Calculated properties

r2SCAN predicts that enargite Cu₃AsS₄ (ε_biax = -1.6% in the (001) plane) has a lattice parameter a of 7.253 angstrom, a length of lattice vector b of 6.301 angstrom, a c-axis lattice parameter of 6.180 angstrom, a density ρ of 4.630 g/cm^3, a mean NN distance of 2.239 angstrom and a shortest S–X distance (X in the first shell) of 2.217 angstrom. As measured, Cu3AsS4 (Pmn21) has a = 7.426, b = 6.452, c = 6.163 Å (diffraction, on the paper's own axes). As measured, unstrained Cu3AsS4 (enargite, Pmn21) has a density of 4.51 g/cm³ (natural mineral, 1.2% Fe, 0.6% Zn).